DFT results

Calculations on Al1 Cu2 Ni3 [P-3m1] with r2SCAN+rVV10 yield a volume of 11.0 Å³ per atom.

Calculations on Ag3Hg2In3Te2Se6 [P1] with DFT-HSE06 yield a volume of 30.0 Å³ per atom.

With PET-MAD-S 1.6 (machine-learned potential), we obtain for Al6 Cu2 Ru1 [P-3m1] a volume of 16.2 Å³ per atom.

With PET-MAD-S 1.6 (machine-learned potential), we obtain for Hf3Zr3GaBi2 [P-62m] a volume of 22.5 Å³ per atom.

With SevenNet-l3i5 (machine-learned potential), we obtain for HfZr3Ni4Ga2Sb2 [C2] a volume of 18.6 Å³ per atom.

Calculations on Ge1 Nd1 Sc1 [I4/mmm] with SevenNet-0 (machine-learned potential) yield a volume of 25.0 Å³ per atom.

Calculations on BaCaNi4Ge2 [P-6m2] with DFT-r2SCAN yield a volume of 18.9 Å³ per atom.

With SevenNet-l3i5 (machine-learned potential), we obtain for In3 Se1 [R-3m] (remark: doubtful: it relaxed to a cell whose proportions differ from the given one's by over 8%) a volume of 27.9 Å³ per atom.

Calculations on Ag7 Al6 Au1 [Amm2] with DFT-r2SCAN yield a volume of 16.3 Å³ per atom.

With PET-OMat-S (machine-learned potential), we obtain for Nb2Ru2Al [C2/m] a volume of 16.6 Å³ per atom.

Calculations on Li3 Na1 O4 Pt1 [Cm] with r2SCAN+rVV10 yield a volume of 11.2 Å³ per atom.

Calculations on Ge6 Nb2 Ta1 [C222] with DFT-r2SCAN yield a volume of 16.1 Å³ per atom.

Measurements on PbS (Fm-3m) find a volume of 25.91 Å³/atom (150 K, diffraction). Calculations on galena (PbS) [Fm-3m] with r2SCAN+rVV10 yield a volume of 26.3 Å³ per atom.

Calculations on Zr6MnSnPb [P-6] with DFT-HSE06 yield a volume of 21.7 Å³ per atom.

Calculations on Al1 N3 Sc2 [C2/m] with DFT-HSE06 yield a volume of 10.3 Å³ per atom.

Calculations on Tl2HfCl4Br2 [C2/m] with vdW-DF-C09 yield a volume of 27.6 Å³ per atom.

With DFT-HSE06, we obtain for Ag1 Rb1 S2 Zn1 [Cmme] a volume of 26.1 Å³ per atom.

Calculations on C1 Hf2 [P-3m1] with mBEEF yield a volume of 16.1 Å³ per atom.

Calculations on Hf2 S6 Sn1 [P-31m] with rVV10 yield a volume of 23.3 Å³ per atom.

Calculations on Ag1 Au1 Cu1 Sn1 [P2₁/m] with DFT-PBEsol yield a volume of 17.0 Å³ per atom.

With DFT-PBEsol, we obtain for Al3 Hf1 Ni1 Pt2 Zr2 [Amm2] a volume of 16.7 Å³ per atom.

Calculations on Sb3 W2 [C2/m] with PET-MAD-S 1.6 (machine-learned potential) yield a volume of 21.4 Å³ per atom.

In experiments on Cu1 O1 P1 U1 (P4/nmm), the volume is 14.70 Å³/atom (153 K, diffraction). With MACE-MPA-0 (machine-learned potential), we obtain for Cu1 O1 P1 U1 [P4/nmm] a volume of 14.7 Å³ per atom.

With DFT-PBEsol, we obtain for C2 K1 Rb1 [Pnma] a volume of 24.6 Å³ per atom.